Simulation summary

Q: What does PBE+D3(BJ) give for PbMg$_2$N$_2$ in #164 (remark: without LO-TO splitting)?
A: The highest optical phonon frequency at Γ is 477 cm-1.

Q: What does PBE give for PbGe3 in P-4m2 (remark: without LO-TO splitting)?
A: The highest optical phonon frequency at Γ is 225 cm-1.

Task: estimate the SevenNet-l3i5 (machine-learned potential) result for SnSi3C4 in Amm2 (+1.6% uniaxial strain along [100]) (remark: without LO-TO splitting).
Answer: highest optical phonon frequency at Γ 802 cm-1

Q: What does PET-MAD-S 1.6 (machine-learned potential) give for Al$_4$C$_2$Si in R3m (remark: doubtful: it relaxed to a cell whose proportions differ from the given one's by over 8%; without LO-TO splitting)?
A: The highest optical phonon frequency at Γ is 825 cm-1.

Task: estimate the PBEsol result for L12 FeNi3 in Pm-3m (remark: without LO-TO splitting).
Answer: highest optical phonon frequency at Γ 286 cm-1

Task: estimate the PBE+D3 result for a 2D form of cadmium fluoride (uniaxial ε = +3.2% along the shortest lattice translation) (remark: without LO-TO splitting).
Answer: highest optical phonon frequency at Γ 305 cm-1

Task: estimate the PBEsol result for Al$_2$Ga$_2$SiO$_8$ in C2/m (remark: without LO-TO splitting).
Answer: highest optical phonon frequency at Γ 900 cm-1

Q: What does GFN1-xTB (tight binding) give for AgCuCl$_2$ in P$\bar{4}$m2 (remark: doubtful: it relaxed to a cell whose proportions differ from the given one's by over 8%; without LO-TO splitting)?
A: The highest optical phonon frequency at Γ is 239 cm-1.

Q: What does PBEsol give for Ge$_9$Si in I$\bar{4}$m2 (+1.5% [100]/[001] shear strain) (remark: without LO-TO splitting)?
A: The highest optical phonon frequency at Γ is 388 cm-1.

Q: What does rev-vdW-DF2 give for MoWS$_2$Se$_2$ in P$\bar{6}$m2 (remark: without LO-TO splitting)?
A: The highest optical phonon frequency at Γ is 452 cm-1.

Task: estimate the EAM (force field) result for Ni$_6$PtFe in Fm$\bar{3}$m (remark: without LO-TO splitting).
Answer: highest optical phonon frequency at Γ 313 cm-1

Task: estimate the CHGNet 0.3.0 (machine-learned potential) result for copper gallium sulfide in P4/mmm (remark: without LO-TO splitting).
Answer: highest optical phonon frequency at Γ 243 cm-1
Experimentally, CuGaS2 (chalcopyrite, I-42d) has a highest zone-centre phonon of 372 cm⁻¹ (Raman spectroscopy).